First-principles data

## trigonal Al3InSbAs3 (P3m1)
HSE06 results
a-axis lattice constant: 4.168 angstrom
cell parameter along the c axis: 13.71 angstrom
ρ: 4.364 g cm⁻³
mean NN distance: 2.502 angstrom
shortest Al nearest-neighbour distance: 2.460 angstrom
longest Al–neighbour distance in the first coordination sphere: 2.604 angstrom

## orthorhombic In4Ga2N3As3 (Pmm2)
r2SCAN results
remark: doubtful: a label or description may not fit the structure that was computed
a-axis lattice constant: 3.802 angstrom
lattice parameter b: 3.864 angstrom

## trigonal In2ScN3 (P-3m1), ε_biax = -1% in the (0001) plane
r2SCAN results
a-axis lattice constant: 3.242 angstrom
cell parameter along the c axis: 7.966 angstrom
ρ: 7.250 g cm⁻³
mean NN distance: 2.284 angstrom
shortest Sc nearest-neighbour distance: 2.253 angstrom
longest Sc–neighbour distance in the first coordination sphere: 2.253 angstrom

## cubic RhMoZr2 (Fm-3m)
r2SCAN results
a-axis lattice constant: 6.588 angstrom
ρ: 8.859 g cm⁻³
mean NN distance: 2.853 angstrom

## Hg3ZnSeTe3 (Pmm2)
r2SCAN results
a-axis lattice constant: 4.492 angstrom
lattice parameter b: 8.986 angstrom
cell parameter along the c axis: 6.374 angstrom
ρ: 7.286 g cm⁻³
mean NN distance: 2.672 angstrom

## epsilon1-copper germanide (Pmmn), ε_biax = +2% in the (010) plane
r2SCAN results
a-axis lattice constant: 4.262 angstrom
lattice parameter b: 5.128 angstrom
cell parameter along the c axis: 4.612 angstrom
ρ: 8.675 g cm⁻³
mean NN distance: 2.557 angstrom
shortest Ge nearest-neighbour distance: 2.564 angstrom
measured: Cu3Ge (Pmmn): a = 4.2 Å (on the paper's own axes)

## monoclinic W4Zn3MgO16 (P2)
r2SCAN results
a-axis lattice constant: 6.756 angstrom
lattice parameter b: 5.714 angstrom
cell parameter along the c axis: 6.816 angstrom
ρ: 7.657 g cm⁻³
mean NN distance: 1.868 angstrom
conventional unit cell angle β: 92.83 degrees

## rhombohedral SnPbSSe (R3m), ε_biax = -3% in the (0001) plane
r2SCAN results
a-axis lattice constant: 4.113 angstrom

## monoclinic mercurous nitrite (P21/c), 1.5 GPa
r2SCAN+D3(BJ) results
a-axis lattice constant: 4.019 angstrom
lattice parameter b: 10.72 angstrom
cell parameter along the c axis: 6.025 angstrom
ρ: 6.624 g cm⁻³
mean NN distance: 1.497 angstrom
shortest O nearest-neighbour distance: 1.228 angstrom

## CaTi2Ir3 (P4/mmm)
r2SCAN results
a-axis lattice constant: 3.057 angstrom
cell parameter along the c axis: 10.62 angstrom
ρ: 11.92 g cm⁻³
mean NN distance: 2.678 angstrom
average bond length from Ca to its 12 closest atoms: 3.097 angstrom

## trigonal Zn2Pd2MgBa (P-3m1), ε_biax = +0.5% in the (11-20) plane
r2SCAN results
a-axis lattice constant: 4.443 angstrom
cell parameter along the c axis: 7.621 angstrom
ρ: 6.473 g cm⁻³
mean NN distance: 2.774 angstrom
shortest Pd nearest-neighbour distance: 2.556 angstrom
longest Pd–neighbour distance in the first coordination sphere: 2.889 angstrom

## monoclinic Al3PAsSb (Cm)
r2SCAN results
a-axis lattice constant: 13.53 angstrom
lattice parameter b: 4.080 angstrom
cell parameter along the c axis: 5.768 angstrom
ρ: 3.557 g cm⁻³
mean NN distance: 2.439 angstrom
conventional unit cell angle β: 115.2 degrees